Computed values

Formula & Space group & observed & Functional & Volume [Å³ per atom] \\
\hline
altaite (PbTe) & - & volume 33.61 Å³/atom (298 K, diffraction) & GGA-PBEsol & 33.4 \\
zinc-blende MnTe & - & MnTe (P63/mmc): volume 25.08 Å³/atom (diffraction) & r2SCAN+rVV10 & 30.9 \\
Li4CdP2 & P3m1 & - & r2SCAN+rVV10 & 16.6 \\
RuOsGe3 & Pbcn & - & r2SCAN+rVV10 & 15.2 \\
orthorhombic Sc₃P & Pnma, #62 & - & GGA-PBE & 20.6 \\
monoclinic BaSb₂O₄ & P2₁/m, #11 & - & r2SCAN meta-GGA & 21.4 \\
cubic K₂NaAlH₆ & Fm3̄m, #225 & - & r2SCAN meta-GGA & 13.0 \\
monoclinic TeS₇ & Cm, #8 & - & r2SCAN meta-GGA & 31.4 \\
orthorhombic SrPdPb & Pnma, #62 & - & r2SCAN meta-GGA & 26.0 \\
rhombohedral Y₂Rh₃Si & R3̄m, #166 & - & r2SCAN meta-GGA & 17.2 \\
A15 Nb₃Al & - & - & r2SCAN meta-GGA & 17.4 \\
CdI2 & P42/nmc & CdI2 (P3m1): volume 35.48 Å³/atom (diffraction) & r2SCAN+rVV10 & 40.6 \\
trigonal AlSnSbO₆ & P312, #149 & - & HSE06 hybrid DFT & 10.4 \\
rhombohedral GaAlSb₂ & R3m, #160 & - & r2SCAN meta-GGA & 29.2 \\
tetragonal Li₂TiMoSi₄ & P4/mmm, #123 & - & r2SCAN meta-GGA & 13.0 \\
monoclinic LiHgB₃O₆ & C2/m, #12 & - & HSE06 hybrid DFT & 14.4 \\